Computed values

MgZn2WN4 (I-42m)
functional: HSE06
volume per atom: 12.4 Å³/atom

ZnCd2Hg4STe6 (Cm)
functional: PET-MAD-S 1.6 (machine-learned potential)
volume per atom: 32.8 Å³/atom

CaFeRuSiP (#44)
functional: r2SCAN
volume per atom: 15.5 Å³/atom

In2CrO6 (I-42m)
functional: PET-MAD-S 1.6 (machine-learned potential)
volume per atom: 12.2 Å³/atom

Ir4CuGa3 (Fmmm)
functional: HSE06
volume per atom: 13.5 Å³/atom

HfTi2Mo9 (#71)
functional: PBEsol
volume per atom: 15.6 Å³/atom

TiV3Ru8Ni4 (I4/mmm)
functional: HSE06
volume per atom: 12.5 Å³/atom

CoRuNi2Si2 (#31)
functional: vdW-DF-C09
remark: doubtful
volume per atom: 11.3 Å³/atom

Co2Ni7 (#162)
functional: MACE-MPA-0 (machine-learned potential)
volume per atom: 11.0 Å³/atom

Ag2Ga2GeO6 (C2/m)
functional: PBEsol
volume per atom: 12.7 Å³/atom

Mg2GaSbN4 (#26)
functional: PET-OMAD-S+D3(BJ) (machine-learned potential)
volume per atom: 12.7 Å³/atom

LaY2ScIn4 (#166)
functional: PBEsol
volume per atom: 25.7 Å³/atom

MgCd2HgTe4 (#82)
functional: PBEsol
volume per atom: 34.1 Å³/atom

Mg3ZnS3Te (Pmm2)
functional: r2SCAN
volume per atom: 24.1 Å³/atom

Mo2W2ReS9Te (#8)
functional: r2SCAN+D3(BJ)
volume per atom: 18.9 Å³/atom

Ti4CdCu (#59)
functional: PET-OMat-S (machine-learned potential)
volume per atom: 17.0 Å³/atom

Cd6Se5Te (#157)
functional: bond-order (force field)
volume per atom: 28.5 Å³/atom

Sn4Se3SC4N4F4 (#6)
functional: optPBE-vdW
volume per atom: 21.3 Å³/atom

CrCo3S4 (#215)
functional: PBEsol
volume per atom: 16.0 Å³/atom

Nb2CrRu3 (R-3m)
functional: PET-OMat-S (machine-learned potential)
volume per atom: 15.2 Å³/atom

Sr4Zn4BiAs3F4 (#107)
functional: r2SCAN
volume per atom: 20.1 Å³/atom

ZrTiNi4Si12 (#12)
functional: PBEsol
volume per atom: 14.3 Å³/atom

Cs4CrSe2S2 (#5)
functional: HSE06
volume per atom: 39.6 Å³/atom

EuOBr (#129)
functional: MACE-MPA-0 (machine-learned potential)
volume per atom: 23.2 Å³/atom
experimental value: volume = 20.57 Å³/atom (diffraction)

PdCuIn4 (#97)
functional: PET-OMAD-S (machine-learned potential)
volume per atom: 19.5 Å³/atom

SiGeO4 (#65)
functional: SevenNet-l3i5 (machine-learned potential)
volume per atom: 8.8 Å³/atom

Ti2Ta2Zn (#69)
functional: r2SCAN
volume per atom: 16.9 Å³/atom

Na3GaI4 (#139)
functional: r2SCAN
volume per atom: 34.4 Å³/atom

Ta12SnAu3 (Fm-3)
functional: PBEsol
volume per atom: 17.6 Å³/atom

CaAuMgZnGa (#5)
functional: r2SCAN+SOC
volume per atom: 20.4 Å³/atom

NiPt3Cu12 (#229)
functional: EAM (force field)
volume per atom: 11.7 Å³/atom

Ta3Nb2Se4 (#8)
functional: PET-MAD-S 1.6 (machine-learned potential)
volume per atom: 18.5 Å³/atom